DFT results

r2SCAN run on Zr2TiAg3 (P4/mmm) finished: crystallographic density D_x = 8.186 g cm⁻³, average nearest-neighbour interatomic distance = 2.923 Å, a-axis length = 2.958 Å, lattice constant c = 12.84 Å, average distance from the Ag site to the atoms in its nearest-neighbour shell = 3.097 Å
PBEsol run on monoclinic lanthanum tantalate finished: crystallographic density D_x = 7.913 g cm⁻³, average nearest-neighbour interatomic distance = 2.025 Å, a-axis length = 7.624 Å, unit-cell edge length b = 5.528 Å, lattice constant c = 7.789 Å, conventional unit-cell parameter β = 101.0 degrees [measured: a = 7.63, b = 5.579, c = 7.822 Å (monoclinic P21/c, ceramic, 303 K, powder diffraction, on the paper's own axes)]
r2SCAN run on Au4SrAs2 (R-3m, no. 166) finished: crystallographic density D_x = 11.52 g cm⁻³, average nearest-neighbour interatomic distance = 2.709 Å, a-axis length = 4.552 Å, lattice constant c = 24.72 Å, average distance from the Au site to the atoms in its nearest-neighbour shell = 2.908 Å
r2SCAN run on Rb3NiO2 (P4_2/mnm, no. 136), AFM stacking of FM (001) layers finished: crystallographic density D_x = 3.997 g cm⁻³, average nearest-neighbour interatomic distance = 2.298 Å
r²SCAN+rVV10 run on BF2 (P2_1/c, no. 14) finished: crystallographic density D_x = 2.251 g cm⁻³, average nearest-neighbour interatomic distance = 1.329 Å, conventional unit-cell parameter β = 125.5 degrees, shortest distance between boron and a neighbouring atom = 1.326 Å [measured: density = 1.92 g/cm³ (monoclinic, calculated from unit cell)]
r2SCAN run on LaScPd2InGa (Cm, no. 8) finished: crystallographic density D_x = 7.545 g cm⁻³, average nearest-neighbour interatomic distance = 2.801 Å
r2SCAN run on Au2CuBi (Fm-3m, no. 225) finished: crystallographic density D_x = 14.21 g cm⁻³, average nearest-neighbour interatomic distance = 2.935 Å, a-axis length = 6.779 Å, average of the 8 shortest interatomic distances from the Bi site = 2.935 Å
PBEsol run on CaAg6Sn2 (P4/mmm, no. 123) finished: crystallographic density D_x = 8.239 g cm⁻³, average nearest-neighbour interatomic distance = 2.826 Å, a-axis length = 4.491 Å, lattice constant c = 9.241 Å, average of the 16 shortest interatomic distances from the Ca site = 3.574 Å
r²SCAN+D3(BJ) run on InOBr (Pmmn) finished: crystallographic density D_x = 5.453 g cm⁻³, average nearest-neighbour interatomic distance = 2.315 Å, a-axis length = 3.639 Å, unit-cell edge length b = 4.067 Å, lattice constant c = 8.671 Å, average of the 4 shortest interatomic distances from the In site = 2.195 Å [measured: a = 3.611 Å (quoted from ICSD 24059, on the paper's own axes)]
HSE06 run on ordered Zn0.5Mg0.5Se (P1, no. 1) finished: crystallographic density D_x = 4.162 g cm⁻³, average nearest-neighbour interatomic distance = 2.494 Å, a-axis length = 7.879 Å, unit-cell edge length b = 7.888 Å, lattice constant c = 8.240 Å
PBEsol run on HfZrSiSe6 (P3m1) finished: crystallographic density D_x = 6.853 g cm⁻³, average nearest-neighbour interatomic distance = 2.644 Å, a-axis length = 4.893 Å, lattice constant c = 9.016 Å, average of the 6 shortest interatomic distances from the Si site = 2.752 Å
r2SCAN run on Zr2NiSbP (P63/mmc) finished: crystallographic density D_x = 7.097 g cm⁻³, average nearest-neighbour interatomic distance = 2.593 Å, a-axis length = 3.840 Å, lattice constant c = 14.43 Å, average of the 6 shortest interatomic distances from the Sb site = 2.906 Å
PBEsol run on CrPt9Au2 (P4/mmm, no. 123) finished: crystallographic density D_x = 20.20 g cm⁻³, average nearest-neighbour interatomic distance = 2.733 Å, a-axis length = 3.915 Å, lattice constant c = 11.81 Å, average of the 12 shortest interatomic distances from the Au site = 2.800 Å
PBEsol run on VPd6Au2 (C2/m, no. 12) finished: crystallographic density D_x = 13.47 g cm⁻³, average nearest-neighbour interatomic distance = 2.697 Å, a-axis length = 8.709 Å, unit-cell edge length b = 3.922 Å, lattice constant c = 8.233 Å, conventional unit-cell parameter β = 108.3 degrees
r2SCAN run on BaZrTiO5 (C2/c, no. 15) finished: crystallographic density D_x = 4.747 g cm⁻³, average nearest-neighbour interatomic distance = 1.971 Å, a-axis length = 7.269 Å, unit-cell edge length b = 9.713 Å, lattice constant c = 7.719 Å, conventional unit-cell parameter β = 113.8 degrees
r2SCAN run on Ca2SnO4 (I4/mmm) finished: crystallographic density D_x = 4.527 g cm⁻³, average nearest-neighbour interatomic distance = 2.069 Å, a-axis length = 4.008 Å, lattice constant c = 12.00 Å, average of the 6 shortest interatomic distances from the Sn site = 2.018 Å